{"formula": "cadmium uranate", "sg": "Cmmm", "xc": "HSE", "calculated least direct gap [eV]": 3.90}
{"formula": "Cd₂HgLi₃Sb₃", "sg": "I4̄m2", "xc": "r2SCANh", "calculated least direct gap [eV]": 0.61, "density [g/cm³]": 6.05}
{"formula": "half-Heusler CdLiSb", "xc": "r²SCAN", "calculated least direct gap [eV]": 0.77}
{"formula": "post-perovskite alumina", "xc": "HSE", "calculated least direct gap [eV]": 6.55, "measured": "Al2O3 (R-3c): band gap 8.8 eV"}
{"formula": "ClISn", "sg": "Pnma", "xc": "HSE", "calculated least direct gap [eV]": 3.15}
{"formula": "F₆MgRa₂", "sg": "I4/mmm", "xc": "HSE", "calculated least direct gap [eV]": 8.54}
{"formula": "potassium persulfate", "sg": "P1̄", "xc": "HSE", "calculated least direct gap [eV]": 6.79, "density [g/cm³]": 2.29, "energy above competing phases [meV/atom]": 81, "measured": "density 2480 kg/m³, or 2.48 g/cm³ (298 K)"}
{"formula": "MgTa2O6", "sg": "P42/mnm", "xc": "HSE", "calculated least direct gap [eV]": 4.48, "measured": "optical gap 4.28 eV (at an unstated temperature, from the absorption edge in transmission, on a single crystal)"}
{"formula": "In₅S₈Tl", "sg": "Cm", "xc": "HSE", "calculated least direct gap [eV]": 2.62}
{"formula": "F₅KLuRb", "sg": "C2/m", "xc": "HSE", "calculated least direct gap [eV]": 8.54}
{"formula": "NbOF2", "sg": "C2", "xc": "r2SCAN+D4", "calculated least direct gap [eV]": 0.62}
{"formula": "sodium magnesium phosphate", "sg": "P2₁", "xc": "HSE", "calculated least direct gap [eV]": 6.40}
{"formula": "HNSi₂Sr₆", "sg": "R3̄", "xc": "HSE", "calculated least direct gap [eV]": 1.03}
{"formula": "F₂H₅InN₂", "sg": "Cm", "xc": "HSE06+D3", "calculated least direct gap [eV]": 4.61, "density [g/cm³]": 3.31, "energy above competing phases [meV/atom]": 26}
{"formula": "SiCH2Br2", "sg": "Cc", "xc": "HSE", "calculated least direct gap [eV]": 6.02}
{"formula": "CaLuNO", "sg": "P4/mmm", "xc": "HSE", "calculated least direct gap [eV]": 1.79, "density [g/cm³]": 7.46, "energy above competing phases [meV/atom]": 86}
{"formula": "NaTaTeS", "sg": "R3m", "xc": "HSE", "calculated least direct gap [eV]": 1.58}
{"formula": "NbOCl₃·H₂O", "sg": "P1", "xc": "HSE", "calculated least direct gap [eV]": 4.20}
{"formula": "monoclinic zirconium tetrafluoride", "xc": "HSE", "calculated least direct gap [eV]": 7.15}
{"formula": "FLaO₃Ti", "sg": "Pnma", "xc": "HSE", "calculated least direct gap [eV]": 5.46}
{"formula": "BaBrKTe", "sg": "R3m", "xc": "HSE", "calculated least direct gap [eV]": 2.50}
{"formula": "CsF₃NV", "sg": "R3m", "xc": "HSE", "calculated least direct gap [eV]": 5.44}
{"formula": "F₃O₃PSn", "sg": "P2/c", "xc": "r2SCAN+rVV10", "calculated least direct gap [eV]": 3.62}
{"formula": "K₂MgMo₂O₈·2H₂O", "sg": "P1̄", "xc": "HSE", "calculated least direct gap [eV]": 5.96}